Formula, Space group, System, Functional, Remark, Result, expt.
Cu2Al5, R-3m, +0.8% biaxial strain in the (0001) plane, r²SCAN, -, D(E) averaged from about 0.2 eV below to about 0.2 eV above EF 0.329 states/eV per atom; strain energy 1.212 meV atom⁻¹; mean in-plane normal stress in the tension-positive convention 1.608 GPa, -
lead tin sulfide (Pb₃SnS₄), "Cmmm, No. 65", -, HSE, -, calculated Eg 0.34 eV, -
As1 B4 P1 Sb2, "Amm2, No. 38", -, r²SCAN, -, calculated lowest direct bandgap 0.859 eV, -
disodium chromate, "R3̄, No. 148", "(0001) biaxial strain, ε = -0.5%", r²SCAN, -, softest optical mode frequency at q = 0 (negative if unstable) 52.46 cm^-1; average ε∞ 2.566; polarization-averaged long-wavelength refractive index 1.602; signed birefringence (nε − nω) 0.004, "unstrained Na2CrO4 (Cmcm): refractive index 1.788 (powder, at 589 nm, greatest principal value, grain immersion in white light)"
Mg2SnS4, I-42m, +2.4% biaxial strain in the (100) plane, LDA, -, volume 24.2 Å^3/atom, -
TlInCuCl2Br2, I4mm, -, PET-MAD-S 1.6 (machine-learned potential), doubtful: it relaxed to a cell whose proportions differ from the given one's by over 8%, volume 26.9 Å^3/atom, -
C₂₄H₂₈N₂O₄, "C2/c, No. 15", P = 2 GPa, r²SCAN+D3(BJ), -, calculated Eg 1.63 eV, -
barium copper phosphide (Ba₃Cu₂P₄), "C2/m, No. 12", -, HSE, -, calculated Eg 0.00 eV, -
lithium calcium aluminum selenide (LiCa₂AlSe₄), "I4̄, No. 82", -, PET-MAD-S 1.6 (machine-learned potential), -, heat of formation -1.62 eV/atom, -
bromine, "Cmce, No. 64", -, PBEsol+D3(BJ), -, volume 27.8 Å^3/atom, "volume 32.57 Å³/atom (123 K, diffraction)"
Al3BP4, R3m, -, HSE, -, calculated Eg 1.88 eV, -
lead cadmium telluride (Pb₄CdTe₅), "P6̄m2, No. 187", -, r²SCAN, -, volume 41.2 Å^3/atom, -
OI2, I41/amd, at 0.5 GPa, TM, -, D(E) averaged from about 0.4 eV below to about 0.4 eV above EF 0.607 states/eV per atom, -
Ag1 In1 Se1 Te1, "R3m, No. 160", "(0001) biaxial strain, ε = -2.4%", r²SCAN, -, D(E) averaged from about 0.2 eV below to about 0.2 eV above EF 0.251 states/eV per atom; strain energy 8.446 meV atom⁻¹; mean in-plane normal stress in the tension-positive convention -1.725 GPa, -
Ge1 Mn1 O6 Sc2, "R3, No. 146", -, PET-OMat-S (machine-learned potential), -, softest optical mode frequency at q = 0 (negative if unstable) 145.4 cm^-1, -
hafnium zirconium selenide (HfZr₂Se₆), "P3̄1c, No. 163", -, r²SCAN+D3(BJ), -, heat of formation -1.57 eV/atom, -